Th2SeS3 [Pmn21, orthorhombic] was studied in rev-vdW-DF2, where its volume equals 22.9 Å³ per atom.

Within DFT (PBE), L11 PtCu [R-3m] is found to have a volume of 14.0 Å³ per atom.

NbNi2Si2 [I4/mmm, tetragonal] was studied in r²SCAN+rVV10, where its volume equals 12.7 Å³ per atom.

SnNb2O6 [C2/c] was studied in DFT (PBE), where its volume equals 13.4 Å³ per atom. Experimentally, it has a volume of 12.87 Å³/atom (diffraction).

Within DFT (r2SCAN), Sc2NiIr5B2 [P4/mbm, tetragonal] (non-spin-polarized) is found to have a volume of 13.0 Å³ per atom.

Within DFT (r2SCAN), Ac2Mg3N4 [P-3m1, trigonal] is found to have a volume of 16.8 Å³ per atom.

K2Lu5Au3O10 [R-3m, rhombohedral] was studied in r²SCAN+rVV10, where its volume equals 15.2 Å³ per atom.

Within DFT (PBE), LiMn2F5 [P-1] is found to have a volume of 12.5 Å³ per atom.